* BaCr2PaO8 [P-1]: hybrid DFT (HSE06) calculated smallest direct gap 2.16 eV, calculated band gap including spin-orbit coupling 2.13 eV
* CsSmO2 [P63/mmc]: hybrid DFT (HSE06) (remark: 4f levels left out) calculated smallest direct gap 4.36 eV
* Ag2CdSnSe2S2 [Fmm2]: hybrid DFT (HSE06) calculated smallest direct gap 0.91 eV, calculated band gap including spin-orbit coupling 0.88 eV, calculated smallest direct gap including spin–orbit coupling (SOC) 0.88 eV
* Bi2CuNbO6 [P21/c]: hybrid DFT (HSE06) calculated smallest direct gap 2.75 eV, calculated band gap including spin-orbit coupling 2.19 eV, calculated smallest direct gap including spin–orbit coupling (SOC) 2.19 eV
* Ca3PtBi2 [Pnma]: hybrid DFT (HSE06) calculated smallest direct gap 0.28 eV, calculated band gap including spin-orbit coupling 0.10 eV, calculated smallest direct gap including spin–orbit coupling (SOC) 0.21 eV
* Pu2Cl2F3 [C2/m]: DFT (r2SCAN) calculated smallest direct gap 0.50 eV, calculated band gap including spin-orbit coupling 0.46 eV
* Ca3SnTe4 [P4/mmm]: GW (G₀W₀@r²SCAN) calculated smallest direct gap 1.11 eV, Z(VBM) 0.76, Z(CBM) 0.76, calculated band gap including spin-orbit coupling 0.97 eV, calculated smallest direct gap including spin–orbit coupling (SOC) 0.97 eV
* LiGaSiF6 [P312]: DFT (r2SCAN) calculated smallest direct gap 5.26 eV
* ordered Rb0.5Na0.5BF4 [R-3m]: hybrid DFT (HSE06) calculated smallest direct gap 10.62 eV, calculated band gap including spin-orbit coupling 10.54 eV
* Al2GeO5 [Cmcm]: hybrid DFT (HSE06) calculated smallest direct gap 6.02 eV, calculated band gap including spin-orbit coupling 6.02 eV
* Sr2NpVO6 [P21/c]: r²SCAN+U calculated smallest direct gap 1.01 eV, calculated band gap including spin-orbit coupling 0.88 eV
* Rb2KCeCl6 [P21/c]: hybrid DFT (HSE06) calculated smallest direct gap 4.87 eV
* Na2Ag3OsO6 [C2/m]: DFT (r2SCAN) calculated smallest direct gap 0.38 eV, calculated band gap including spin-orbit coupling 0.00 eV
* ordered Ba1.5Ca0.5TiO4 [P-3m1]: DFT (r2SCAN) calculated smallest direct gap 5.09 eV
* BiIBr4 [C2/c]: hybrid DFT (HSE06) calculated smallest direct gap 2.86 eV, calculated band gap including spin-orbit coupling 1.93 eV, calculated smallest direct gap including spin–orbit coupling (SOC) 2.08 eV
* K3TlMn2Br8 [P-3m1]: hybrid DFT (HSE06) calculated smallest direct gap 4.50 eV, calculated band gap including spin-orbit coupling 4.21 eV
* Na3Ca2TaS6 [C2/m]: hybrid DFT (HSE06) calculated smallest direct gap 2.63 eV, calculated band gap including spin-orbit coupling 2.32 eV, calculated smallest direct gap including spin–orbit coupling (SOC) 2.52 eV
* paracostibite (cobalt antimony sulfide): DFT (r2SCAN) calculated smallest direct gap 0.72 eV, calculated band gap including spin-orbit coupling 0.51 eV [measured: optical gap = 0.62 eV (roughly, below 200 K, by extrapolating the optical absorption edge, on a single crystal), band gap = 0.69 eV (thermal gap from high-temperature resistivity, Arrhenius fit of resistivity)]
* ordered Cs2Cd0.5Zn0.5Sn [C2/m]: hybrid DFT (HSE06) calculated smallest direct gap 0.83 eV, calculated band gap including spin-orbit coupling 0.83 eV, calculated smallest direct gap including spin–orbit coupling (SOC) 0.83 eV
* TiP2H8Br6 [P-3m1]: hybrid DFT (HSE06) calculated smallest direct gap 2.78 eV, calculated band gap including spin-orbit coupling 2.70 eV
* LiCr2F6 [Pc]: hybrid DFT (HSE06) calculated smallest direct gap 2.63 eV
* BaNd2NiO5 [Immm]: hybrid DFT (HSE06) (remark: 4f levels left out) calculated smallest direct gap 3.74 eV
* Cs3Cu2HgCl9 [P-3m1]: hybrid DFT (HSE06) calculated smallest direct gap 0.49 eV
* PbV2(P2O7)2 [P-1]: hybrid DFT (HSE06) calculated smallest direct gap 3.24 eV, calculated band gap including spin-orbit coupling 3.18 eV